Task: estimate the r2SCAN result for a sheet of BN (+2.4% uniaxial strain along a shortest lattice vector, other dimensions held).
Answer: E_vac − E_CBM 0.82 eV

Task: estimate the PBE+D3(BJ) result for Be1 Hg1 Te4 Zn2 (space group C2).
Answer: cell volume per atom 28.9 A^3/atom

Q: What does PET-OMAD-S (machine-learned potential) give for Cl1 H1 Tl2 (space group P4/mbm)?
A: The cell volume per atom is 23.0 A^3/atom.

Q: What does PBE give for Al1 Ga1 In4 P6 (space group Pm) (+3% [100] uniaxial strain)?
A: The a-axis length is 7.327 angstrom, the lattice constant b is 4.064 angstrom, the lattice parameter c is 10.00 angstrom, the D_calc is 4.138 g/cc, the average nearest-neighbour interatomic distance is 2.476 angstrom and the smallest first-neighbour distance of phosphorus is 2.399 angstrom.

Q: What does PBE give for fcc Pb?
A: The stiffness matrix element C44 is 16.26 GPa.
When it is measured, the C44 is 14.4 GPa (single crystal, 293 K, ultrasonic).

Task: estimate the PBE result for Li3 O4 V1 (space group Pmn2_1) (-0.8% [010] uniaxial strain).
Answer: cell volume per atom 10.8 A^3/atom
When unstrained Li3 O4 V1 (Pmn21) is measured, the volume is 10.65 Å³/atom (diffraction).

Q: What does MEAM (force field) give for Co2 Fe2 Mn1 Ni7 (space group Amm2) (biaxially strained by -1.2% in the (001) plane)?
A: The cell volume per atom is 11.1 A^3/atom.

Q: What does PBEsol give for Ba1 Mn1 O5 Y2 (space group Immm)?
A: The magnetic moment is 0.46 Bohr magnetons per atom.